Computed values

Q: What does r2SCAN give for Ta2TiC3 in Immm?
A: The V/N is 10.8 Å³/atom.

Q: What does LDA give for Na2Li2HfO4 in C2/m?
A: The V/N is 11.4 Å³/atom.

Task: estimate the PBEsol result for Cs4H4S2TeSe in Cm.
Answer: V/N 32.7 Å³/atom

Task: estimate the r2SCAN+D3(BJ)+SOC result for W5Ag in Cmmm (biaxially strained by +1% in the (001) plane).
Answer: V/N 16.2 Å³/atom

Q: What does rVV10 give for V3S2 in I4/mmm?
A: The V/N is 15.2 Å³/atom.

Task: estimate the HISS result for wurtzite manganese monoxide (remark: not the ground state).
Answer: V/N 13.6 Å³/atom
As measured, MnO (P63mc) has a volume of 13.26 Å³/atom (diffraction).

Q: What does PBEsol give for Nb4Ru2Mo3 in P-3m1?
A: The V/N is 15.8 Å³/atom.

Task: estimate the PBEsol result for ilmenite-type sodium niobium oxide.
Answer: V/N 12.8 Å³/atom
Experimentally, it has a volume of 12.83 Å³/atom (diffraction).

Task: estimate the TM result for NiZnSi in P42/mmc.
Answer: V/N 13.6 Å³/atom

Task: estimate the EAM (force field) result for TaPtCuAl in F-43m.
Answer: V/N 15.5 Å³/atom

Task: estimate the PBEsol result for TiCuAl in P4/nmm.
Answer: V/N 14.2 Å³/atom

Q: What does PBEsol give for ZnSiPSb in Cc (biaxially strained by -1.5% in the (001) plane)?
A: The V/N is 22.1 Å³/atom.

Task: estimate the PBEsol result for Sc2S in P-3m1 (+2.4% uniaxial strain along [1-100]).
Answer: V/N 20.3 Å³/atom

Task: estimate the HSE06 result for V4NiGaC2 in P-6m2.
Answer: V/N 11.1 Å³/atom

Q: What does HSE06 give for LaGaAl in P-6m2?
A: The V/N is 24.6 Å³/atom.

Q: What does PBEsol give for SrH2PbO2BrCl in Cm (+2% uniaxial strain along [100])?
A: The V/N is 18.3 Å³/atom.

Q: What does HSE06 give for Zn3PbTe4 in P-43m?
A: The V/N is 33.4 Å³/atom.

Q: What does r2SCAN+D3(BJ) give for Ti2CuAl3 in R-3m (biaxially strained by +1.5% in the (11-20) plane)?
A: The V/N is 15.2 Å³/atom.

Task: estimate the r2SCAN+rVV10 result for Sr2NiAu3Zn4 in Amm2.
Answer: V/N 20.0 Å³/atom

Q: What does OFR2 give for AlLaSn in P63/mmc?
A: The V/N is 26.1 Å³/atom.

Q: What does vdW-DF2 give for MgCd3Zn2Se6 in P1?
A: The V/N is 29.1 Å³/atom.

Task: estimate the LDA result for chalcopyrite copper aluminium diselenide.
Answer: V/N 20.6 Å³/atom
In the lab, it shows a volume of 21.54 Å³/atom (diffraction).

Task: estimate the PET-OMat-S+D3(BJ) (machine-learned potential) result for SiGeBi2Se6 in P31m.
Answer: V/N 26.9 Å³/atom

Task: estimate the EAM (force field) result for AlCu in P6/mmm (-1.2% uniaxial strain along [1-100]).
Answer: V/N 14.8 Å³/atom
Measurements on unstrained AlCu (C2/m) find a volume of 14.03 Å³/atom (diffraction).

Q: What does PET-OMAD-S (machine-learned potential) give for OsSbS in P21/c?
A: The V/N is 18.3 Å³/atom.

Q: What does PBEsol give for CdZn4S2Te3 in R3m (biaxially strained by -0.8% in the (10-10) plane)?
A: The V/N is 25.2 Å³/atom.

Q: What does LDA give for YCuC2 in Amm2?
A: The V/N is 11.8 Å³/atom.

Task: estimate the HSE06 result for ZrTi3Si4 in Cm (uniaxial strain ε = -2% along [100]).
Answer: V/N 15.2 Å³/atom

Task: estimate the MS1 result for Nb2C in P-3m1.
Answer: V/N 14.0 Å³/atom

Q: What does LDA give for Ir4Ga3Al in P4/mmm?
A: The V/N is 13.5 Å³/atom.

Task: estimate the r2SCAN-L result for BeO (beryllia) in P42/mnm (uniaxial strain ε = +1% along [001]).
Answer: V/N 7.2 Å³/atom
Experimentally, unstrained BeO (P42/mnm) has a volume of 6.97 Å³/atom (diffraction).

Q: What does PBEsol give for FrAgF5 in C2/m (biaxially strained by -1% in the (010) plane)?
A: The V/N is 18.3 Å³/atom.